Computed values

1. V3Pb (space group #63), constrained to the Ti3Pb lattice: GGA-PBEsol computed E_g 0.00 eV; vs observed: unstrained V3Pb (A15, Pm-3n): band gap = 0 eV (a metal, no gap)
2. Ag2InGaSe2Te2 (space group C2), +2% biaxial strain in the (001) plane: r²SCAN+rVV10 computed minimum direct band gap 0.557 eV
3. Mg4HgS5 (space group R3m): GGA-PBEsol formation energy per atom -1.17 eV per atom
4. KRb3Sr4Bi4 (space group I4mm), +2.4% biaxial strain in the (001) plane: SevenNet-0+D3(BJ) (machine-learned potential) (remark: doubtful: it relaxed to a cell whose proportions differ from the given one's by over 8%) frequency of the lowest Γ-point optical mode (negative values denote imaginary frequencies) 14.78 cm^-1
5. PdAuZn (space group #107), +1.5% equibiaxial strain in (001): GGA-PBEsol computed E_g 0.00 eV
6. HfZr3W4N4 (space group I4mm): MACE-MPA-0 (machine-learned potential) bulk modulus K 302 GPa
7. Au3Cu (space group #123): r²SCAN resistivity–mean free path product in the basal plane 8.163 10⁻¹⁶ Ω m², product of resistivity and electron mean free path along the c direction 9.157 10⁻¹⁶ Ω m²
8. ZrSn2S5Se (space group #156): rVV10 m_h* (harmonic average over directions) 0.638 mₑ, G_Hill 20.62 GPa, polycrystalline Young's modulus (Hill) 52.09 GPa, single-crystal elastic constant C11 116.9 GPa, single-crystal elastic constant C12 30.50 GPa
9. Au5Sn (space group #12): N12 V/N 18.2 Å^3/atom; vs observed: Au5Sn (R32): volume = 17.88 Å³/atom (diffraction)
10. NaICl2 (space group #15): PBE0 frequency of the lowest Γ-point optical mode (negative values denote imaginary frequencies) 31.42 cm^-1
11. Ti2ZrVGe2 (space group #115), -1.5% biaxial strain in (001), no Poisson relaxation: PBEsol+SOC DOS within ~0.2 eV of E_F 0.857 states/eV per atom
12. BaCaAg2Te2F2 (space group #99): r²SCAN static dielectric constant 15.8
13. NaKSeS (space group #156): GGA-PBEsol frequency of the lowest Γ-point optical mode (negative values denote imaginary frequencies) 41.35 cm^-1, mean electronic dielectric constant ε_∞ 4.745, static refractive index n(0) averaged over directions 2.178
14. In2GaAlSe4 (space group C2): r²SCAN (remark: without LO-TO splitting) top zone-centre optical mode 362 cm^-1
15. Ru5Pt3 (space group #38): r²SCAN DOS within ~0.2 eV of E_F 1.263 states/eV per atom
16. TiAuZn2 (space group #123): HSE (remark: without LO-TO splitting) top zone-centre optical mode 265 cm^-1
17. MgAl2GeN4 (space group #121): DFT-LDA average electron effective mass 0.34 mₑ
18. ScBiS3 (space group R3c): mTASK computed E_g 2.66 eV
19. Au2Cu2SnBi (space group #107): GGA-PBEsol formation energy per atom -0.05 eV per atom
20. VSi4C5 (space group #156): GGA-PBEsol formation energy per atom -0.12 eV per atom
21. AuIrTe2 (space group R-3m): HSE computed E_g 0.80 eV
22. Ir2CoNi (space group #12), +1.5% strain along the [100] axis, no transverse cell relaxation: GGA-PBEsol computed E_g 0.00 eV
23. CsCuSe (space group #63), ε_[100] = +1.2%, uniaxial: r²SCAN ΔE vs. the undeformed cell 0.286 meV per atom, axial stress under uniaxial loading (tensile positive) 0.209 GPa
24. ZrVMo (space group #156): GGA-PBEsol frequency of the lowest Γ-point optical mode (negative values denote imaginary frequencies) 162.1 cm^-1, ρ_ab (phonon-limited, 300 K) 47.66 μΩ cm, phonon resistivity ρ_ph parallel to c at T = 300 K 28.83 μΩ cm, EPC constant λ 0.963, electronic mean free path at T = 300 K 2.306 nm